Calculated properties

| crystal | symmetry | system | functional | remark | theoretical E_g [eV] | lab value |
|---|---|---|---|---|---|---|
| Fe2GeO4 | Fd-3m | - | LDA | - | 0.00 | optical gap 2.3 eV (spinel, single crystal, approximate, optical absorption edge) |
| PbVO2(SeO3)F | Pbca | based on the r2SCAN crystal structure | mTASK | - | 3.46 | PbVO2(SeO3)F (orthorhombic): band gap 2.69 eV |
| Na6Si3OS8 | P21/c | on the r2SCAN structure | LC-ωPBE | - | 9.76 | Na6Si3OS8 (monoclinic): band gap 3.57 eV |
| PrB6 | Pm-3m | - | r²SCAN+rVV10 | 4f levels left out | 0.00 | - |
| Co3O4 | Fd-3m | - | r²SCAN0 | - | 4.73 | - |
| α-Zn3P2 | P4_2/nmc | based on the r2SCAN crystal structure | HISS | - | 1.51 | band gap 1.5 eV (tetragonal, direct) |
| RuO2 | P4_2/mnm | - | r²SCAN+D4 | - | 0.00 | band gap 0 eV (a metal, no gap) |
| (NH4)6Sb4(SO4)3F12 | P3 | - | PBE0 | it relaxed far from the starting structure | 6.32 | - |
| matlockite-type BiOBr | - | - | B3LYP | it relaxed far from the starting structure | 3.66 | band gap 2.7 eV (matlockite, approximate value) |
| 3R-ZrCl2 | R3m | - | BEEF-vdW | - | 0.86 | - |
| Pb3(B3O7)(NO3) | Pnma | based on the r2SCAN crystal structure | DD-RSH-CAM with spin-orbit coupling | - | 5.70 | - |
| Gd3Ga5O12 | Ia-3d | - | r²SCAN | - | 4.00 | band gap 5.7 eV (garnet, 298 K) |
| calcite-type GaBO3 | R-3c | based on the r2SCAN crystal structure | evGW0 | - | 7.58 | - |
| olivine Tm2ZnS4 | - | - | HSE06+D3 | 4f levels left out | 3.29 | band gap 3.6 eV (olivine type) |
| Ag2MoI4O14 | C2/c | - | HSEsol | - | 3.29 | - |
| Ca3Fe2Si3O12 | Ia-3d | - | RPBE | - | 1.10 | - |
| Na2In2GeS6 | Cc | - | HSE06+D3 | - | 3.38 | band gap 3.17 eV (powder, 298 K, UV-vis diffuse reflectance) |
| chalcopyrite LiGaTe2 | I-42d | - | r²SCANh | - | 2.60 | band gap 2.41 eV |
| Cu12Sb4S13 tetrahedrite | - | - | r²SCAN+rVV10, corrected for spin-orbit coupling | - | 0.00 | - |
| hexagonal Na3Sb | P6_3/mmc | - | r²SCAN-L | - | 0.89 | band gap 1.1 eV (hexagonal, n-type photocathode) |
| WOF4 | P-1 | - | HSE06+D3 | D3 may have made this false | 6.41 | - |
| NaCl | - | - | HSE06 | - | 6.44 | band gap 8.8 eV (cubic) |
| demicheleite-(I) (BiSI) | Pnma | based on the r²SCAN-rVV10 crystal structure | DD-r²SCANH with spin-orbit coupling | - | 1.83 | optical gap 1.56 eV (light polarised E parallel to c) |
| rock-salt BaTe | - | - | optB86b-vdW | - | 1.56 | - |